First-principles data

With GFN1-xTB (tight binding), we obtain for Nb₂SSe₃ (P3m1) an electronic density of states near the Fermi level (within about 0.2 eV) of 1.509 states/eV per atom.
With DFT-PBE, we obtain for hcp Sr an electronic density of states near the Fermi level (within about 0.2 eV) of 1.325 states/eV per atom.
Calculations on Ti₄Si₃C (Fmmm) with SCAN yield an electronic density of states near the Fermi level (within about 0.2 eV) of 0.445 states/eV per atom.
With DFT (LDA), we obtain for rocksalt ZrN an electronic density of states near the Fermi level (within about 0.2 eV) of 0.327 states/eV per atom and an average band velocity magnitude at EF of 10.36 10⁵ m/s.
Calculations on RuSe₂ (P6₃/mmc) with r2SCAN+rVV10 yield an electronic density of states near the Fermi level (within about 0.2 eV) of 0.854 states/eV per atom and a relative energy (pyrite phase = 0) of 369.8 meV/atom.
Calculations on a two-dimensional crystal of ReSSe with DFT (LDA) yield an electronic density of states near the Fermi level (within about 0.2 eV) of 0.541 states/eV per atom.
With DFT (LDA), we obtain for LiZnAuSn (F4̄3m) (at 4.5 GPa) an electronic density of states near the Fermi level (within about 0.2 eV) of 0.206 states/eV per atom and an average band velocity magnitude at EF of 11.06 10⁵ m/s.
With DFT-PBE, we obtain for NiAs-type CrSb (P6₃/mmc) (spins ferromagnetic) an electronic density of states near the Fermi level (within about 0.2 eV) of 0.530 states/eV per atom, an average band velocity magnitude at EF of 4.808 10⁵ m/s, a spin polarization around the Fermi energy of 27.58 % and a max. atomic spin moment ms of 2.546 Bohr magnetons. Measurements on CrSb (NiAs type, P63/mmc) find an ordered moment of 2.8 μB (for Cr, neutron diffraction).
With rSCAN, we obtain for CoAg3 (P-6m2) an electronic density of states near the Fermi level (within about 0.2 eV) of 0.437 states/eV per atom, an average band velocity magnitude at EF of 6.400 10⁵ m/s, a spin polarization around the Fermi energy of -40.31 % and a max. atomic spin moment ms of 2.067 Bohr magnetons.
Calculations on HfTa₄C₅ (Immm) with LAK yield an electronic density of states near the Fermi level (within about 0.2 eV) of 0.244 states/eV per atom.
With DFT (LDA), we obtain for ZrMnAuIn (P4mm) an electronic density of states near the Fermi level (within about 0.2 eV) of 0.911 states/eV per atom, an average band velocity magnitude at EF of 2.876 10⁵ m/s, a spin polarization around the Fermi energy of -42.48 % and a max. atomic spin moment ms of 2.894 Bohr magnetons.
With DFT (LDA), we obtain for a two-dimensional crystal of VSeTe (+0.75% uniaxial strain in its plane, at right angles to a shortest lattice vector) an electronic density of states near the Fermi level (within about 0.2 eV) of 0.899 states/eV per atom, a spin polarization around the Fermi energy of -1.71 % and a max. atomic spin moment ms of 0.462 Bohr magnetons.
Calculations on BaIn₄Ga₃ (P4/mmm) with DFT (LDA) yield an electronic density of states near the Fermi level (within about 0.2 eV) of 0.279 states/eV per atom.
Calculations on γ′-Ni3Al (Pm-3m) (at 8 GPa) with DFT (LDA) (remark: doubtful: the smearing may have much effect on the result) yield an electronic density of states near the Fermi level (within about 0.2 eV) of 1.100 states/eV per atom, an average band velocity magnitude at EF of 2.194 10⁵ m/s and a max. atomic spin moment ms of 0.001 Bohr magnetons. Measurements on Ni3Al (cubic Cu3Au type (L1_2), Pm-3m) at ambient pressure find an ordered moment of 0.075 μB (for Ni, magnetisation).
With DFT-PBEsol, we obtain for MnFeCo3Ni3 (R-3m) (-0.8% biaxial strain in the (0001) plane) an electronic density of states near the Fermi level (within about 0.2 eV) of 1.217 states/eV per atom, a spin polarization around the Fermi energy of -6.80 %, a max. atomic spin moment ms of 2.676 Bohr magnetons, an E_strain of 2.177 meV/atom and an average in-plane stress (tensile positive) of -3.989 GPa.
Calculations on C1b MnPtSn (+1% biaxial strain in the (111) plane) with DFT-PBE yield an electronic density of states near the Fermi level (within about 0.2 eV) of 0.612 states/eV per atom, an average band velocity magnitude at EF of 5.148 10⁵ m/s, a spin polarization around the Fermi energy of -20.79 % and a max. atomic spin moment ms of 3.661 Bohr magnetons. In the lab, unstrained MnPtSn (cubic half-Heusler, F-43m) shows an ordered moment of 3.52 μB (for Mn, 2 K, powder neutron diffraction).
With WC+SOC, we obtain for WAg (Cmmm) an electronic density of states near the Fermi level (within about 0.2 eV) of 0.697 states/eV per atom and an average band velocity magnitude at EF of 5.102 10⁵ m/s.
With rSCAN, we obtain for BaAu₅ (P6/mmm) (remark: doubtful: the k-mesh, or the interpolation on it, may be too coarse) an electronic density of states near the Fermi level (within about 0.2 eV) of 0.462 states/eV per atom.
Calculations on WC-type NbN (P-6m2) with DFT-PBE yield an electronic density of states near the Fermi level (within about 0.2 eV) of 0.114 states/eV per atom and a relative energy (rocksalt phase = 0) of -175.1 meV/atom.
Calculations on TaNbMo₂P₄ (Amm2) (+3% biaxial strain in the (001) plane) with AM05 yield an electronic density of states near the Fermi level (within about 0.2 eV) of 0.507 states/eV per atom.
With DFT (LDA), we obtain for VPt₂S₆ (C2/m) an electronic density of states near the Fermi level (within about 0.2 eV) of 0.458 states/eV per atom, a spin polarization around the Fermi energy of 77.55 % and a max. atomic spin moment ms of 1.060 Bohr magnetons.
Calculations on Ca₃La₃CdPb (R3̄m) with DFT-r2SCAN yield an electronic density of states near the Fermi level (within about 0.2 eV) of 0.988 states/eV per atom.
With DFT-PBEsol, we obtain for Y₂NiO₄ (I4/mmm) an electronic density of states near the Fermi level (within about 0.2 eV) of 0.346 states/eV per atom, a spin polarization around the Fermi energy of -54.30 % and a max. atomic spin moment ms of 0.554 Bohr magnetons.
Calculations on a two-dimensional crystal of TiSTe with DFT-r2SCAN yield an electronic density of states near the Fermi level (within about 0.2 eV) of 0.283 states/eV per atom.